Simulation summary

| Compound | Symmetry | Case | Theory | Remark | Result | expt. |
|---|---|---|---|---|---|---|
| Nb2Pb | I4/mmm | - | r2SCAN meta-GGA | without LO-TO splitting | highest zone-center phonon 206 cm-1 | - |
| CuGeBi | F-43m | - | r2SCAN meta-GGA | - | formation energy 0.27 eV/atom | - |
| Zr3WO8 | P1 | - | TASK | - | density of states within about 0.4 eV of the Fermi level 0.337 states/eV per atom | - |
| Cs2HgSe | Fm-3m | - | PET-MAD-S 1.6 (machine-learned potential) | without LO-TO splitting | highest zone-center phonon 76 cm-1 | - |
| V3IrGeSi3 | R3 | lattice parameters set to Co3IrGeSi3 values | N12 | - | computed band gap 0.00 eV | - |
| rhombohedral BN | - | +2% [11-20] uniaxial strain | LDA (VWN) | - | computed smallest direct gap 4.483 eV | BN (hexagonal (h-BN), P63/mmc): smallest direct gap 6.4 eV (film, 300 K, photocurrent spectroscopy) |
| MoNb5N6 | P-6m2 | - | MACE-MPA-0 (machine-learned potential) | - | lowest optical phonon at the zone centre (negative if imaginary) 56.21 cm⁻¹ | - |
| CuHf2As3 | P-4m2 | - | rev-vdW-DF2 | without LO-TO splitting | highest zone-center phonon 214 cm-1 | - |
| Zn3SnSeTe3 | P4/mmm | - | PET-OMAD-S (machine-learned potential) | without LO-TO splitting | highest zone-center phonon 180 cm-1 | - |
| In4Sb3Bi | P-43m | +3% (001) biaxial strain | MACE-MPA-0 (machine-learned potential) | - | energy relative to the unstrained cell 8.045 meV/atom; mean in-plane stress, positive in tension 1.166 GPa | - |
| Ni3Cu | P4/mmm | - | HSE06 hybrid DFT | - | lowest optical phonon at the zone centre (negative if imaginary) 142.0 cm⁻¹ | - |
| Ti2Co3NiAl6 | I4mm | P = 3 GPa | HISS | - | volume 12.4 Å³/atom | - |
| NbTi2Mo5 | I4/mmm | lattice parameters set to NbW2Mo5 values | r2SCAN meta-GGA | - | density of states within about 0.2 eV of the Fermi level 1.058 states/eV per atom | - |
| CaZn2In | P4/mmm | lattice parameters set to CaAu2In values | r2SCAN meta-GGA | without LO-TO splitting | highest zone-center phonon 204 cm-1 | - |
| Ir5Pt | Cmmm | -1% (001) biaxial strain | r2SCAN meta-GGA | - | computed band gap 0.00 eV | - |
| Cd3Mn3S2Se4 | P-3m1 | - | DFT (PBEsol) | not the ground state | elastic constant C13 40.24 GPa; elastic constant C33 103.4 GPa; elastic constant C44 35.59 GPa; largest spin moment on one atom 4.201 μB; Poisson's ratio (Hill average) 0.266; longitudinal speed of sound in a polycrystal 4.110 km/s | - |
| K2Sr2AsP | P-4m2 | - | HSEsol+SOC | - | computed band gap 1.66 eV | - |
| Ra3SrSe4 | Cmmm | - | DFT (PBEsol) | - | formation energy -1.93 eV/atom | - |
| B3N2P | I-4m2 | P = 5 GPa | DD-RSH-CAM | - | computed smallest direct gap 2.715 eV | - |
| Sr2Fe2OS2H2 | I4/mmm | - | r2SCAN meta-GGA | - | formation energy -1.20 eV/atom | - |
| SrLaAg2Sb2 | P-3m1 | - | PET-MAD-S 1.6 (machine-learned potential) | - | formation energy -0.84 eV/atom | - |
| K6Hg3O | C2/m | - | optPBE-vdW | - | formation energy -0.51 eV/atom | - |
| Ca2VO3 | Immm | -1.6% [010] uniaxial strain | HISS | - | largest spin moment on one atom 2.462 μB; energy relative to the unstrained cell 2.811 meV/atom; uniaxial stress, positive in tension -4.696 GPa | - |
| Zn4S3Se | P3m1 | - | PET-MAD-S 1.6 (machine-learned potential) | - | mean lattice thermal conductivity at 300 K 19.70 W/(m K); lattice thermal conductivity across the c axis at 300 K 20.91 W/(m K); lattice thermal conductivity along the c axis at 300 K 17.27 W/(m K); mean lattice thermal conductivity at 300 K with a single isotope of each element 20.79 W/(m K) | - |
| CaLa2Ir | R3m | P = 6 GPa | PET-OMat-S (machine-learned potential) | - | volume 31.0 Å³/atom | - |
| La3YLu2Sb3Bi3 | Cm | - | optB88-vdW | doubtful: it includes the strain energy of another functional's geometry | energy of mixing from LaYSbBi and LaLuSbBi in the R3m structure 0.770 meV/atom | - |
| Na2PbI4 | Cmmm | (001) biaxial strain, ε_∥ = +2.4%, ε_⊥ = 0 | DD-RSH-CAM | - | computed band gap 4.58 eV | - |
| D1a WNi4 | - | - | DFT (PBEsol) | - | density of states within about 0.4 eV of the Fermi level 1.006 states/eV per atom | - |
| Pb3Sb2S4Te2 | R-3m | - | rVV10 | - | elastic constant C33 54.70 GPa; elastic constant C44 27.61 GPa; Poisson's ratio (Hill average) 0.264 | - |
| 2H-SiGe | - | - | r2SCAN+rVV10 | - | energy of mixing from Si and Ge in the P63/mmc structure 21.01 meV/atom | - |
| ScAl4N5 | I-4m2 | - | rVV10 | - | formation energy -1.49 eV/atom | - |
| Al3B2P3As2 | R3m | +0.75% (0001) biaxial strain | HSEsol | - | volume 17.6 Å³/atom | - |